AlVW (P3m1, No. 156) by GGA-PBEsol -> bulk modulus K 207 GPa
hcp Ir (P63/mmc), +2.4% biaxial strain in the (11-20) plane by OFR2 -> volume per atom 14.7 A^3/atom [experiment: unstrained Ir (Fm-3m): volume = 14.15 Å³/atom (diffraction)]
beta-TeO3 by GW (G0W0 from HSE06) -> calculated energy gap 3.91 eV [experiment: band gap = 3.25 eV (VF3-type rhombohedral (phase I, beta-TeO3), powder)]
NaBaAs (P-6m2) by r²SCAN -> calculated minimum direct band gap 0.458 eV
CaZnOTe (P63mc) by GGA-PBEsol -> C13 29.56 GPa, C33 78.62 GPa, C44 21.82 GPa, polycrystalline Poisson's ratio ν (Hill average) 0.291, longitudinal sound speed in the polycrystalline material 4.279 km s⁻¹, transverse wave speed cT in a polycrystalline solid 2.325 km s⁻¹
orthorhombic CuGeO3 (Pmma, No. 51), biaxially strained by +0.5% in the (001) plane by r²SCAN+D3(BJ) (remark: not the ground state) -> largest Cu–ligand distance in the first coordination shell 1.935 Å, perpendicular strain ε⊥ along the (001) normal -0.532 %
AlGa3Sb2As2 (P3m1), at 4 GPa by HSE -> calculated energy gap 0.41 eV
Cd3BiClI2 (Pm, No. 6) by r²SCAN (remark: without LO-TO splitting) -> highest-frequency Γ mode without LO–TO splitting 193 cm⁻¹